{"compound": "Zr3Co3Zn2Hg", "space_group": "Amm2, orthorhombic", "system": "(001) in-plane biaxial strain of -1.5%", "method": "DFT-HSE06", "theoretical E_gap [eV]": 0.00}
{"compound": "In3PAs2", "space_group": "P-3m1, trigonal", "method": "DFT-HSE06", "theoretical E_gap [eV]": 0.00, "expt.": "In3PAs2 (alloy, F-43m): band gap = 0.7 eV (0 K, transmission edge and photoluminescence)"}
{"compound": "Y2CoWO6", "space_group": "R-3, rhombohedral", "system": "ferromagnetic (10-11) sheets with alternating magnetization", "method": "DFT-HSE06", "remark": "doubtful: the cells may differ in a second way, such as a distortion that only some of them made, so their differences needn't come from the stated change", "theoretical E_gap [eV]": 0.62}
{"compound": "URe2", "space_group": "Cmcm, orthorhombic", "method": "rev-vdW-DF2", "theoretical E_gap [eV]": 0.00}
{"compound": "Al4PSb3", "space_group": "R3m, rhombohedral", "method": "DFT-HSE06", "theoretical E_gap [eV]": 0.94}
{"compound": "Sc2GeS4", "space_group": "Fd-3m, cubic", "system": "using the Sc2GeSe4 cell parameters", "method": "DFT-HSE06", "theoretical E_gap [eV]": 2.13}
{"compound": "Hg2Al3GaTe8", "space_group": "C2, monoclinic", "method": "DFT-r2SCAN", "theoretical E_gap [eV]": 1.49}
{"compound": "Se", "space_group": "C2221, orthorhombic", "method": "GW (G0W0@r2SCAN)", "theoretical E_gap [eV]": 1.65, "expt.": "Se (gray, helical chains, P3121): band gap = 1.84 eV"}